{"formula": "Ge2SbGaTe5", "sg": "P3m1", "case": "+1.5% biaxial strain in the (0001) plane", "xc": "WC", "remark": "doubtful", "density of states within about 0.2 eV of the Fermi energy [states/eV per atom]": 0.239}
{"formula": "rutile GeO2", "sg": "P42/mnm", "case": "-3% biaxial strain in the (001) plane", "xc": "GW (G0W0 from PBE)", "calculated VBM–CBM gap [eV]": 3.51, "experimental value": "unstrained GeO2 (rutile, P42/mnm): band gap = 4.68 eV (10 K, optical absorption)"}
{"formula": "trigonal In3Ni2", "sg": "P-3m1", "case": "+1.5% biaxial strain in the (11-20) plane", "xc": "DFT-PBEsol", "(11-20) out-of-plane strain [%]": -1.319}
{"formula": "cubic NiAs (nickel arsenide)", "sg": "Fm-3m", "xc": "PET-OMat-S (machine-learned potential)", "E_f [eV/atom]": -0.03, "experimental value": "NiAs (hexagonal, P63/mmc): formation enthalpy = -72 kJ/mol (298 K)"}
{"formula": "Sn3S2Se4", "case": "two-dimensional crystal", "xc": "DFT-PBEsol", "remark": "doubtful", "VBM depth below vacuum [eV]": 5.96}
{"formula": "monoclinic Au2P3", "sg": "C2/m", "case": "+4.5% uniaxial strain along [001], other dimensions held", "xc": "DFT-r2SCAN", "avg. NN distance rNN [Å]": 2.292, "min. P–1NN distance [Å]": 2.235, "distance from phosphorus to the furthest atom in its first coordination sphere [Å]": 2.378}
{"formula": "orthorhombic MoWN2", "sg": "Pmm2", "xc": "PET-OMat-S (machine-learned potential)", "average volume per atom [Å³ per atom]": 10.3}
{"formula": "Ga4Se3S", "case": "two-dimensional crystal, +1% biaxial strain in its plane", "xc": "PET-OMat-S (machine-learned potential)", "E_strained − E_unstrained [meV/atom]": 1.686, "average in-plane stress (tensile positive) [N/m]": 0.853}
{"formula": "Ta4HfNbC2N4", "sg": "P3m1", "xc": "rSCAN", "calculated VBM–CBM gap [eV]": 0.00}
{"formula": "BaSrTi2O6", "sg": "P4mm", "case": "-1.6% biaxial strain in the (001) plane", "xc": "PET-MAD-S 1.6+D3(BJ) (machine-learned potential)", "average volume per atom [Å³ per atom]": 12.1}
{"formula": "orthorhombic Sn2AuPd5", "sg": "Amm2", "xc": "DFT-PBEsol", "lattice constant a [Å]": 4.630, "b [Å]": 5.723, "unit-cell edge length c [Å]": 9.701, "crystal density [g cm⁻³]": 12.49, "avg. NN distance rNN [Å]": 2.783}
{"formula": "trigonal ScYBN3", "sg": "P3m1", "xc": "DFT-PBEsol", "average volume per atom [Å³ per atom]": 10.2}
{"formula": "tetragonal AlIn2ScN4", "sg": "P4mm", "xc": "DFT-PBE", "remark": "without LO-TO splitting", "highest optical phonon frequency at Γ [1/cm]": 724}
{"formula": "tetragonal GeSc2Se2Te2", "sg": "I-4m2", "case": "+0.8% biaxial strain in the (001) plane", "xc": "DFT-HSE06", "remark": "doubtful: the step to a band edge, which was taken from another method's bands, may not hold here", "calculated minimum vertical band gap [eV]": 0.935}
{"formula": "Co2Pt2GeSi3", "sg": "Pm", "xc": "PET-OMat-S (machine-learned potential)", "lowest optical phonon frequency at Γ (imaginary shown as negative) [1/cm]": 85.00}
{"formula": "cubic InSc3N4", "sg": "Pm-3m", "xc": "DFT-r2SCAN", "average volume per atom [Å³ per atom]": 11.7}